Simulation summary

* BaScCuTe$_{3}$ (P2$_{1}$/m): rVV10 (remark: doubtful: it includes the strain energy of another functional's geometry) ΔE$_{f}$ -1.10 eV atom⁻¹
* orthorhombic CdP$_{2}$, +2.4% biaxial strain in the (001) plane: PET-OMat-S (machine-learned potential) volume per atom 24.6 Å³ per atom; vs measured: unstrained CdP2 (Pna21): volume = 23.07 Å³/atom (diffraction)
* MgAu$_{2}$Al (Fm$\bar{3}$m): PET-OMAD-S (machine-learned potential) ΔE$_{f}$ -0.50 eV atom⁻¹
* Sn$_{2}$CGe (P6$_{3}$mc), -3.6% biaxial strain in the (10-10) plane: PET-OMat-S (machine-learned potential) (remark: without LO-TO splitting) highest optical phonon frequency at Γ 532 cm-1
* TaCo$_{2}$Al (Fm$\bar{3}$m), -2.25% biaxial strain in the (001) plane, other dimensions held: SevenNet-0 (machine-learned potential) (remark: without LO-TO splitting) highest optical phonon frequency at Γ 234 cm-1
* HfPt (Pmma): PBEsol ΔE$_{f}$ -0.98 eV atom⁻¹; vs measured: HfPt (Cmcm): formation enthalpy = -226 kJ/mol (experimental value quoted from Gachon et al.)
* GdFe$_{2}$ (F$\bar{4}$3m): r²SCAN N(E) within ~0.2 eV of E$_{F}$ 0.832 states/eV per atom, spin polarisation near the Fermi level -70.98 %, maximum local spin moment 7.756 μ_B
* NbCdI$_{4}$ (C2/m): r²SCAN+D3(BJ) N(E) within ~0.2 eV of E$_{F}$ 0.758 states/eV per atom